AlAsO₄ [No. 65] by r2SCAN meta-GGA => unit-cell parameter a 5.993 Å, lattice parameter b 6.338 Å, c-axis lattice parameter 2.827 Å, calculated density 5.130 g cm⁻³, nearest-neighbor distance averaged over all atoms 1.826 Å; vs measured: AlAsO4 (trigonal, P3121): density = 3.25 g/cm³ (298 K)
InGa₂AlSb₄ [No. 82] by HSE06 hybrid DFT => unit-cell parameter a 6.251 Å, c-axis lattice parameter 12.47 Å, calculated density 5.236 g cm⁻³, nearest-neighbor distance averaged over all atoms 2.681 Å
PoCl [No. 12] by r²SCAN+D3(BJ) => unit-cell parameter a 13.71 Å, lattice parameter b 4.247 Å, c-axis lattice parameter 10.36 Å, calculated density 6.560 g cm⁻³, nearest-neighbor distance averaged over all atoms 2.745 Å, β (conventional cell) 124.9 deg
Sr₂AuBiO₆ [No. 12], +1.6% biaxial strain in the (010) plane by r2SCAN meta-GGA => unit-cell parameter a 11.55 Å, lattice parameter b 5.504 Å, c-axis lattice parameter 5.237 Å, calculated density 7.306 g cm⁻³, nearest-neighbor distance averaged over all atoms 2.104 Å, minimum first-shell distance around Bi 2.050 Å
KMgP [No. 129] by r2SCAN meta-GGA => unit-cell parameter a 4.441 Å, c-axis lattice parameter 7.565 Å, calculated density 2.101 g cm⁻³, nearest-neighbor distance averaged over all atoms 2.885 Å, mean separation ⟨d⟩ between phosphorus and its 4 closest neighbors 2.623 Å; vs measured: a = 4.446, c = 7.544 Å
Sr₂As₂O₂Te₃ [No. 12] by r2SCAN meta-GGA => unit-cell parameter a 13.94 Å, lattice parameter b 4.118 Å, c-axis lattice parameter 9.621 Å, calculated density 5.305 g cm⁻³, nearest-neighbor distance averaged over all atoms 2.322 Å, β (conventional cell) 123.0 deg
BiInSb₂Te₆ [No. 44] by DFT (PBEsol) => unit-cell parameter a 4.382 Å, lattice parameter b 6.247 Å, c-axis lattice parameter 22.77 Å, calculated density 7.101 g cm⁻³, nearest-neighbor distance averaged over all atoms 3.082 Å
Ta8AlGaGe2 [P422] by r2SCAN meta-GGA => unit-cell parameter a 6.271 Å, c-axis lattice parameter 5.122 Å, calculated density 13.93 g cm⁻³, nearest-neighbor distance averaged over all atoms 2.638 Å, minimum first-shell distance around Ta 2.676 Å, largest Ta–ligand distance in the first coordination shell 3.351 Å
MoNiGa [No. 74] by r2SCAN meta-GGA => unit-cell parameter a 4.757 Å, lattice parameter b 4.885 Å, c-axis lattice parameter 6.685 Å, calculated density 9.593 g cm⁻³, nearest-neighbor distance averaged over all atoms 2.512 Å
V₂MoTe₆ [No. 12] by r²SCAN+rVV10 => unit-cell parameter a 17.27 Å, lattice parameter b 3.558 Å, c-axis lattice parameter 8.027 Å, calculated density 7.023 g cm⁻³, nearest-neighbor distance averaged over all atoms 2.626 Å, β (conventional cell) 112.5 deg
B2 PdCu [No. 221], -0.5% biaxial strain in the (111) plane by r2SCAN meta-GGA => unit-cell parameter a 2.974 Å, calculated density 10.73 g cm⁻³, nearest-neighbor distance averaged over all atoms 2.570 Å, minimum first-shell distance around Cu 2.570 Å, largest Cu–ligand distance in the first coordination shell 2.590 Å, out-of-plane strain ε_⊥ for the (111) orientation 0.365 %; vs measured: unstrained PdCu (β, cP2, Pm-3m): a = 2.96 Å
β-cristobalite SiO₂ [No. 122], +4.5% biaxial strain in the (110) plane by HSE06 hybrid DFT => unit-cell parameter a 5.112 Å, c-axis lattice parameter 7.657 Å, calculated density 1.997 g cm⁻³, nearest-neighbor distance averaged over all atoms 1.613 Å, minimum first-shell distance around O 1.613 Å, largest O–ligand distance in the first coordination shell 1.613 Å; vs measured: unstrained SiO2 (β-cristobalite, I-42d): a = 5.07, c = 7.17 Å; unstrained SiO2 (γ-tridymite (orthorhombic)): density = 2.26 g/cm³ (293 K)